| crystal | symmetry | system | functional | remark | result | measured |
|---|---|---|---|---|---|---|
| ZrSn2Se4 | Pbam | - | Boltzmann equation in r2SCAN+rVV10 | - | ratio of coherence conductivity κc to total lattice thermal conductivity κL at room temperature (BTE with the r2SCAN functional) 8.29 %; average phonon linewidth-to-frequency ratio at room temperature from the Boltzmann transport equation with r2SCAN 2.87 %; BTE-calculated mean phonon thermal conductivity κph at room temperature using the r²SCAN functional 1.22 W/m-K | - |
| Zr3O4 | Amm2 | - | GGA-PBEsol | - | volume 11.6 Å3/atom | - |
| ordered Mg0.75Cd0.25Sb2 | C222 | temperature: 300 | r2SCAN+rVV10 | - | phonon thermal conductivity κph in the direction where it is highest, from the Boltzmann equation with r2SCAN at room temperature 2.61 W/m-K; isotopically pure average lattice thermal conductivity at room temperature (r2SCAN, BTE) 2.14 W/m-K; τ_4ph⁻¹/τ_tot⁻¹ for heat-carrying modes (r2SCAN-BTE, T = 300 K) 11.7 %; phonon mean-free-path at a normalised accumulated thermal conductivity of 0.5 at room temperature (Peierls–Boltzmann equation, r²SCAN) 59.3 nm; lattice contribution to the thermal conductivity along a at room temperature (Boltzmann transport, r2SCAN functional) 2.15 W/m-K; r2SCAN lattice thermal conductivity κL in the b direction at room temperature from the phonon Boltzmann equation 1.59 W/m-K | - |
| Tc2GaAlSi2 | C2 | (100) surface | r²SCAN | - | work function 4.59 eV | - |
| V3ON | R-3 | - | r²SCAN | - | theoretical band gap Eg 0.00 eV | - |
| Li3NiIr5Zn | Cm | - | r²SCAN | the magnetic order is undecided | largest atom-resolved magnetic moment 0.22 Bohr magnetons; saturation magnetization 0.00 T; magnitude of the spin polarization at the Fermi level 0.00 %; lowest energy among non-FM spin configurations, referenced to FM -0.2 meV per magnetic atom | - |
| Sc2VMoC4 | P63/mmc | (0001) surface | GGA-PBEsol | - | surface energy γ 2.61 J/m^2 | - |
| YZrB4 | P6/mmm | spin-orbit: if heavy | r²SCAN | - | ρph(300 K) along the best-conducting direction (r2SCAN, SOC-corrected where applicable) 8.49 μΩ·cm; ratio of worst-direction to best-direction resistivity in r2SCAN, after any SOC correction 1.32; phonon contribution to the electrical resistivity at 77 K (Ziman formula) 0.49 μΩ·cm; phonon-limited TCR at room temperature (r2SCAN, including any SOC correction) 0.508 % per K; electron Drude lifetime τD at room temperature from r2SCAN, with spin–orbit correction if any 19.2 fs; plasma energy ħω_p calculated with r2SCAN, including any SOC shift 5.25 eV | - |
| MgO | Fm-3m | - | r2SCAN+rVV10 | - | ρ 3.62 g/cm3; decomposition energy (negative if stable) -1578 meV/atom; E_coh 5.36 eV per atom | density = 3.56 g/cm³ (periclase, listed as specific gravity), cohesive energy = 998.57 kJ/mol (298 K) |
| HgIn4P4S | R3m | - | r2SCAN's bands fitted to HSE06's (with spin-orbit coupling) | - | HSE06+SOC band gap of the bands used 1.16 eV | - |
| Ta3Ir4Al | I4/mmm | - | a learned potential, on a structure that the potential relaxed and DFT didn't | - | equilibrium volume V0 from ML force field relaxation only (no DFT relaxation) 15.33 Å3/atom; formation energy from a machine-learning potential on its own relaxed structure without DFT relaxation -0.618 eV per atom; MLIP energy above competing phases (MLIP-relaxed structure, no DFT relaxation) 116 meV/atom | - |
| AlSi4C4N | R3m | - | r2SCAN+rVV10 | - | compression modulus 225 GPa | - |
| orthorhombic PdS2 | - | - | HSE | - | theoretical Eg (direct) 1.66 eV | - |
| BaCdSiS4 | Ama2 | - | r2SCAN+rVV10 | - | shear modulus μ 19 GPa; E-modulus 48 GPa | - |
| Mo4N2H | R3m | (0001) surface | GGA-PBEsol | - | surface energy γ 2.64 J/m^2 | - |
| Y3CH | C2/m | - | r²SCAN | - | enthalpy of formation -0.38 eV per atom | - |
| SrOs3RhB4 | Pc | (10-1) surface | r²SCAN | - | surface energy γ 1.77 J/m^2 | - |
| Ba3LaTi4O12 | Im-3m | - | r2SCAN+U | - | enthalpy of formation -3.46 eV per atom | - |
| SF4 | P2/c | - | r2SCAN+rVV10 | - | ρ 2.24 g/cm3; E_coh 3.04 eV per atom | - |
| HfO2 | I4/m | - | PBE0 | - | enthalpy of formation -3.43 eV per atom | HfO2 (phase not stated): formation enthalpy = -271 kcal/mol (298 K) |
| Ho4CSe3 | Cmmm | - | r²SCAN | - | volume 21.6 Å3/atom | - |
| ThNiSn | P63mc | - | r²SCAN | - | volume 23.4 Å3/atom | ThNiSn (F-43m): volume = 23.35 Å³/atom (diffraction) |
| BaMg3BiSb2Te | P-3m1 | - | optB86b-vdW | - | enthalpy of formation -0.69 eV per atom | - |
| CuAuSiSe3 | Cc | - | r2SCAN+rVV10 | - | ρ 6.67 g/cm3; decomposition energy (negative if stable) 64 meV/atom; E_coh 3.75 eV per atom | - |